{"compound": "thorium monosilicide (ThSi)", "space_group": "No. 194", "system": "-3% uniaxial strain along [0001]", "method": "DFT (PBEsol)", "calculated band gap [eV]": 0.00}
{"compound": "YSc3O6", "space_group": "No. 146", "system": "+2.4% uniaxial strain along [0001], other dimensions held", "method": "DFT (PBE)", "electron effective mass [m_e]": 1.58}
{"compound": "zinc-blende Sn0.5Ge0.5", "method": "DFT (PBEsol)", "remark": "without LO-TO splitting", "highest Γ-point phonon frequency [cm⁻¹]": 230}
{"compound": "Cd4Hg2SeS5", "space_group": "No. 156", "method": "DFT (PBE)", "calculated band gap [eV]": 0.29}
{"compound": "Hf2ZrSiO8", "space_group": "Cmmm", "method": "r2SCAN meta-GGA", "directionally averaged hole effective mass (harmonic mean) [m_e]": 2.248}
{"compound": "MgCdSSe", "space_group": "No. 25", "system": "on the lattice of MgZnSSe", "method": "HSE06@PBE", "calculated band gap [eV]": 2.83}
{"compound": "TiMo2ReTe8", "space_group": "No. 187", "system": "at 3 GPa", "method": "rev-vdW-DF2", "volume strain εV [%]": -6.746}
{"compound": "InGa3Se3S", "space_group": "P3m1", "system": "at 1.5 GPa", "method": "GLLB-SC", "electron effective mass [m_e]": 0.17}
{"compound": "Mg3ZnO4", "space_group": "P4/mmm", "method": "PBE+D4", "calculated band gap [eV]": 2.57}
{"compound": "MoBiI", "space_group": "No. 187", "method": "rev-vdW-DF2", "mean density of states in a window of roughly ±0.2 eV centred on EF [states/eV per atom]": 1.187}
{"compound": "rammelsbergite (NiAs2)", "space_group": "Pnnm", "method": "DFT (PBE)", "volume [Å^3/atom]": 16.9, "observed": "volume = 16.29 Å³/atom (diffraction)"}
{"compound": "Sr2ZrHfO6", "space_group": "No. 38", "method": "MACE-MPA-0 (machine-learned potential)", "lowest zone-center optical phonon frequency (negative if imaginary) [cm⁻¹]": 18.60}